DFT results

[r2SCAN] Mg4NiCu (#124): volume = 17 Å³/atom
[HSE06] RbK2H2F (#139): calculated widest gap near the Fermi level = 4.892 eV, calculated gap between filled and empty levels = 4.892 eV
[r2SCAN] Mg3Zn8Al (#160): lattice constant a = 5.132 Å, lattice constant c = 24.99 Å
[PBEsol] AgBC4N4 (#215), selenium at the nitrogen position, on 1 of 16 sublattice sites: substitution energy = 3.0 eV
[r2SCAN+rVV10] Ni3Fe (#8), neutral carbon in an interstitial position, supercell of 32 atoms: density of states within about 0.4 eV of the Fermi level = 0.847 states/eV per atom, spin polarisation near the Fermi level = -62.75 %, net spin moment of the cell = 38.83 μB, largest spin moment on one atom = 3.083 μB
[PBEsol] Ir2PdSn4 (#166), (10-11) slab, film 10.8 angstroms in thickness: density of states within about 0.2 eV of the Fermi level = 0.566 states/eV per atom
[HSE06] VNi5 (#65), (100) slab, film 3.5 angstroms in thickness: calculated band gap = 0.0 eV
[PBEsol+DMFT] RhPdAs, (10-10) film, about 11 Å thick (on the ordered crystal's own axes), with Ni for the outermost Pd: largest lasting moment of a d shell in the paramagnet = 0.145 μB, largest instantaneous moment of a d shell = 1.183 μB, mass enhancement of the quasiparticles = 1.256
[HSE12s] Ru2CoNiAl4 (#123), iridium at the ruthenium position (site 1 of 2), on 1 of 8 sublattice sites: density of states within about 0.4 eV of the Fermi level = 0.167 states/eV per atom
[r2SCAN+SOC] BaIn3Bi2 (#12), (110) slab, film 10.6 angstroms in thickness: work function = 3.5 eV
[PBEsol] CeMo2CSi2 (#123), aluminum at the silicon position, on 1 of 8 sublattice sites: substitution energy = 0.8 eV
[PBEsol] L21 FeCo2Ga, silicon at the gallium position, on 1 of 8 sublattice sites: lattice constant a = 5.627 Å, mean distance from the doped site to its 8 nearest neighbours = 2.386 Å, change in volume per atom = -0.511 %
[LDA+U] MnTe (#119), antimony at the tellurium position, on 1 of 16 sublattice sites (remark: doubtful): net spin moment of the cell = 0.152 μB, largest spin moment on one atom = 4.433 μB
[PBEsol] MgNbOsGa (F-43m): electron effective mass = 0.33 m_e
[PBEsol] Cd5ZnSe6 (#156), neutral antisite zinc on the selenium sublattice (site 5 of 6), supercell of 36 atoms (remark: doubtful: the moment doesn't fit the electron count, so bands are partly filled on this k-mesh): net spin moment of the cell = 1 μB, largest spin moment on one atom = 0.099 μB
[PBEsol] Zr8RhPd3 (P4/mmm): density of states within about 0.4 eV of the Fermi level = 0.757 states/eV per atom
[HSE06] Pt2Pd5 (C2/m): density of states within about 0.4 eV of the Fermi level = 1.244 states/eV per atom
[N12] Sc4CuSeS2 (P2/m): density of states within about 0.4 eV of the Fermi level = 0.588 states/eV per atom
[PBEsol] NaAlSe2 (C2/m): lowest optical phonon at the zone centre (negative if imaginary) = 33.95 cm⁻¹
[PBEsol+DMFT] Fe (#191): calculated band gap = 0.0 eV [lab value: Fe (Im-3m): band gap 0 eV (a metal, no gap)]
[r2SCAN] CrRh8, slab cut parallel to the (100) plane, ≈8-Å-thick layer, film plane {110} in the underlying cubic frame, outermost Rh exchanged for Ir: work function = 4.9 eV
[HSE06] thortveitite-type Sc2Ge2O7: calculated widest gap near the Fermi level = 6.367 eV, calculated gap between filled and empty levels = 6.367 eV
[HSE06] Ca3Au9Sn2 (#12), (001) slab, film 13.4 angstroms in thickness: work function = 3.6 eV
[LDA] Ni3Cu2Al (#147), neutral hydrogen in an interstitial position, 36-atom cell, chemical potentials of the pure elements (remark: doubtful: it includes the strain energy of another functional's geometry): formation energy = -0.9 eV